orthorhombic YSi2 (Cmcm, #63) by r2SCAN -> volume 20.2 Å³/atom; vs experiment: YSi2 (P6/mmm): volume = 17.71 Å³/atom (diffraction)
orthorhombic Ta3MoSe8 (Imm2, #44), uniaxial strain ε = +0.5% along [100] by r2SCAN+D3(BJ) -> volume 21.9 Å³/atom
hexagonal RuNi3SiGe (P-6m2, #187) by rSCAN -> volume 11.9 Å³/atom
Cs2CaSnO4 (P-1), P-1 order by PBEsol -> volume 17.2 Å³/atom
rhombohedral CaTiH4 (R-3m, #166) by PBEsol -> volume 9.1 Å³/atom
cubic Cs2CrBr6 (Fm-3m, #225), uniaxial strain ε = +3% along [110] by r2SCAN -> volume 34.6 Å³/atom
orthorhombic TaNbRu2Co4 (Pmm2, #25) by r2SCAN -> volume 12.7 Å³/atom
tetragonal BeHgGe2P4 (I-4, #82) by PBEsol -> volume 19.7 Å³/atom
cubic K2MnI6 (Fm-3m, #225) by MS1 -> volume 41.2 Å³/atom
monoclinic Al3AsSeS2 (Cm, #8) by rev-vdW-DF2 -> volume 20.8 Å³/atom
TiCoPtZn (F-43m) by PET-OMat-S (machine-learned potential) (remark: not the ground state) -> volume 13.9 Å³/atom
trigonal In2NP (P3m1, #156), P3m1 configuration, 12% heteroatomic pairs by r2SCAN -> volume 20.3 Å³/atom
cubic Fe12NiPd3 (Pm-3m, #221) by PET-OMat-S (machine-learned potential) -> volume 12.6 Å³/atom
orthorhombic Ti3Ir2NiGa2Al (Amm2, #38) by SevenNet-0 (machine-learned potential) -> volume 14.8 Å³/atom
monoclinic PbSn4CdSe6 (P2/m, #10) by PBEsol -> volume 26.1 Å³/atom
trigonal MgTlO6Br (P-31c, #163) by r2SCAN -> volume 11.5 Å³/atom
monoclinic C2H5N3O3 (Cc, #9), under 1 GPa pressure by r2SCAN+D3(BJ) -> volume 7.7 Å³/atom; vs experiment: C2H5N3O3 (Cc) at ambient pressure: volume = 8.42 Å³/atom (77 K, diffraction)
vacancy-ordered double perovskite Cs2TeBr6 (Fm-3m) by r2SCAN -> volume 37.7 Å³/atom; vs experiment: volume = 35.71 Å³/atom (diffraction)
orthorhombic Ta2S5 (Cmmm, #65) by PBEsol -> volume 23.8 Å³/atom
monoclinic CeWO4 (C2/c, #15) by PBEsol -> volume 12.7 Å³/atom
trigonal Ta3Co7FeAl (P3m1, #156) by SOGGA -> volume 11.9 Å³/atom
rhombohedral YPd4Cu2Cd (R-3m, #166) by r2SCAN -> volume 16.1 Å³/atom
tetragonal Li4OBr2 (I4/mmm, #139), (110) plane strained biaxially by +2% by AM05 -> volume 15.6 Å³/atom
monoclinic TiPt3S8 (C2/m, #12) by rVV10 -> volume 19.6 Å³/atom
tetragonal Fe3Pt2Co3 (P-4m2, #115) by SevenNet-l3i5 (machine-learned potential) -> volume 12.4 Å³/atom
C2N2S3 (Pnma) by rVV10 -> volume 18.7 Å³/atom; vs experiment: volume = 19.37 Å³/atom (diffraction)
cubic MoPd12 (Im-3, #204) by r2SCAN -> volume 15.5 Å³/atom
cubic Xe (Fm-3m, #225) by r2SCAN+D3(BJ) -> volume 61.0 Å³/atom
monoclinic C14H10Br2 (P21/c, #14), under 1.5 GPa pressure by r2SCAN+D3(BJ) -> volume 10.1 Å³/atom; vs experiment: C14H10Br2 (P21/c) at ambient pressure: volume = 11.83 Å³/atom (293 K, diffraction)
tetragonal Pb3CdSe4 (P4/mmm, #123), (100) plane strained biaxially by +2% by LDA -> volume 26.7 Å³/atom
orthorhombic HfPd5 (Cmmm, #65) by MACE-MPA-0 (machine-learned potential) -> volume 16.1 Å³/atom
InZr3C2 (P63/mmc) by r2SCAN -> volume 16.7 Å³/atom